Simulation summary

hybrid DFT (HSE06) predicts that the (100) surface of BaZn2Al5 (Immm) (10.6 Å film) has a work function of 3.62 eV.
DFT (r2SCAN) gives Ti2Te (I4/mmm) a unit cell dimension a of 3.536 angstrom and a lattice parameter c of 8.753 angstrom.
MS-B86bl gives GaCdAsS (No. 160) a theoretical E_g of 0.77 eV.
DFT-PBEsol gives a (001)-oriented surface of Bi2Ba4S (No. 12) (8.4 Å thick film) an EA of 2.55 eV.
AM05 predicts that Fe_Pd in L12 SnPd3 (No. 221) (site fraction 1/24) (remark: doubtful: it includes the strain energy of another functional's geometry) has a substitutional energy of 1.14 eV.
DFT-PBEsol predicts that a (001)-oriented surface of Pb2RuSrO6 (No. 14) (16.6 Å thick film) has a theoretical E_g of 0.00 eV.
r2SCAN+D3(BJ)-ATM gives a (101)-oriented surface of TlKSe2 (No. 140) (13.2 Å thick film) a surface formation energy of 0.46 J/m2.
DFT (r2SCAN) predicts that MgCu2SiTeS3 (Pmn21) has an energy of mixing ΔE_mix (reference states: MgCu2SiS4 and MgCu2SiTe4, both in space group Pmn21) of 45.71 meV per atom.
PET-OMat-S (machine-learned potential) gives a (001)-oriented surface of RuNbP (No. 62) (10.7 Å thick film) a surface formation energy of 2.40 J/m2.
MS0 predicts that a (100)-oriented surface of Cu5Co2 (No. 71) (3.7 Å thick film) (remark: doubtful) has a DOS spin polarization near E_F of -40.22 %.
DFT-PBEsol gives Ag substituting for Ni (site 1 of 4) in Ni2InSn (Pmm2) (1 in 12) (remark: doubtful: the average over energy may be far from the value at the Fermi level itself, and can even change the other way) an average DOS within approximately ±0.4 eV of the Fermi level of 0.518 states/eV per atom.
r2SCAN+rVV10 gives an isolated sheet of Pb2CaBr6 (No. 12) (thickness of 2 layers) an EA of 3.58 eV.
DFT (r2SCAN) predicts that vanadyl molybdate (No. 85) has an average DOS within approximately ±0.4 eV of the Fermi level of 0.099 states/eV per atom, a DOS spin polarization near E_F of 42.48 % and a maximum local spin moment of 0.871 Bohr magnetons. Experimentally, it has an ordered moment of 0.41 μB (for V, 2 K, neutron powder diffraction).
SevenNet-l3i5 (machine-learned potential) predicts that NiIr4Ru4 (No. 139) has a shear modulus (VRH average) of 104.8 GPa, a Young's modulus (Voigt–Reuss–Hill average) of 282.7 GPa, a C11 of 493.5 GPa, a C12 of 197.5 GPa, a C13 of 265.9 GPa and a C33 of 371.7 GPa.
hybrid DFT (HSE06) gives corundum-type vanadium sesquioxide (No. 167) an average DOS within approximately ±0.4 eV of the Fermi level of 0.009 states/eV per atom and a maximum local spin moment of 1.666 Bohr magnetons. As measured, V2O3 (R-3c) has an ordered moment of 1.2 μB (for V).
DFT-PBEsol gives a (010)-oriented surface of Cd2Mg2S3Se (No. 8) (8.2 Å thick film) an EA of 3.87 eV.
DFT-PBEsol gives Cr_Fe in NiCo2Fe (No. 123) (site fraction 1/8) (remark: doubtful) a unit cell dimension a of 3.478 angstrom, a lattice parameter c of 3.481 angstrom, a ⟨d⟩ from the doped site to its 12 NNs of 2.446 angstrom and a lattice volume change on a per-atom basis of -0.466 %.
DFT (LDA) gives the (110) surface of Nb5V (C2/m) (12.2 Å film) (remark: doubtful: it includes the strain energy of another functional's geometry) a surface formation energy of 2.82 J/m2.
r2SCAN+D3(BJ) gives a (010)-oriented surface of NbHf4C2N3 (No. 8) (4.5 Å thick film) an average DOS within approximately ±0.2 eV of the Fermi level of 0.368 states/eV per atom.
BLYP gives the (111) surface of Rb2PdI6 (Fm-3m) (6.4 Å film) a valence band maximum below the vacuum level of 5.46 eV.
MS0 gives a (100) surface slab of CuAsSe2 (~8 Å thick, indexed on the ordered crystal's axes, outermost As replaced by P) a valence band maximum below the vacuum level of 5.19 eV.
DFT (r2SCAN) predicts that a neutral N interstitial in TaPt9Ga2 (P4/mmm) (24-atom cell) has a maximum host-atom displacement of 0.183 angstrom.
DFT (LDA) predicts that a (11-20)-oriented surface of PdIrRu (No. 156) (4.1 Å thick film) has a work function of 4.70 eV.
hybrid DFT (HSE06) gives Pt substituting for Zn in rock-salt ZnO (Fm-3m) (1 in 27) a theoretical largest energy gap near the Fermi level of 1.477 eV and a theoretical occupied-unoccupied gap of 1.477 eV. In the lab, undoped ZnO (P63mc) shows a band gap of 3.37 eV (300 K).
PET-OMAD-S+D3(BJ) (machine-learned potential) predicts that V3NbO10 (No. 6) has a bulk modulus B of 57 GPa.
BEEF-vdW gives a neutral Tl-on-I antisite (next to 1 Fr and 5 Tl) in FrTl3I4 (Cmmm) (32-atom cell) a M_tot per cell of 2.002 Bohr magnetons.
rMS-RPBEl predicts that iron monosilicide (No. 221) has an average DOS within approximately ±0.2 eV of the Fermi level of 0.254 states/eV per atom and a mean magnitude of the group velocity on the Fermi surface of 1.980 10⁵ m/s.
r2SCAN+D3(BJ) gives Al8Ag3Y3 (No. 12) an average DOS within approximately ±0.4 eV of the Fermi level of 0.324 states/eV per atom.
SevenNet-0 (machine-learned potential) gives the (100) surface of ScRhAu2 (I4/mmm) (5.8 Å film) a surface formation energy of 1.24 J/m2.
DFT (LDA) gives Sn3AgZr5 (No. 193) an average DOS within approximately ±0.4 eV of the Fermi level of 0.754 states/eV per atom.
PET-OMAD-S (machine-learned potential) gives Mg15Rh3Cu2Hg (C2/m) a formation energy of -0.16 eV/atom.
hybrid DFT (HSE06) gives the (11-20) surface of W2MoCrN4 (P-6m2) (7.0 Å film) an average DOS within approximately ±0.2 eV of the Fermi level of 0.260 states/eV per atom.